When CdSiTe4Tl2 in I-42m is calculated with r2SCAN+rVV10, the ΔE_f is -0.35 eV/atom. When P3TlZn4 in R-3m is calculated with r2SCAN+rVV10, the ΔE_f is -0.19 eV/atom. We ran r2SCAN+rVV10 on SbSc3Te2 in Immm and found that its ΔE_f is -1.27 eV/atom. We ran r²SCAN on LiMgBN2 in I-4m2 and found that its ΔE_f is -1.09 eV/atom. We ran r2SCAN+rVV10 on luzonite-type In3GaAs4 in P-43m and found that its ΔE_f is -0.36 eV/atom. When C2PbTi3 in P63/mmc is calculated with r²SCAN, the ΔE_f is -0.81 eV/atom. When AlHo2Ni2 in Immm is calculated with r²SCAN, the ΔE_f is -0.56 eV/atom. When Ca6O8Ti in Fm-3m is calculated with HSE06, the ΔE_f is -3.09 eV/atom. We ran r²SCAN on AgRhTe4 in P21/c and found that its ΔE_f is -0.26 eV/atom. When AgCu2SbS4 in Pmn21 is calculated with r2SCANh, the ΔE_f is -0.29 eV/atom. When MnO2 in P-31m is calculated with r2SCAN+U, the ΔE_f is -1.76 eV/atom. In experiments on MnO2 (P42/mnm), the formation enthalpy is -520 kJ/mol, or -1.8 eV/atom (298 K, Kubaschewski thermochemical tables). We ran r²SCAN on CuSi3Sr2 in Fmmm and found that its ΔE_f is -0.55 eV/atom.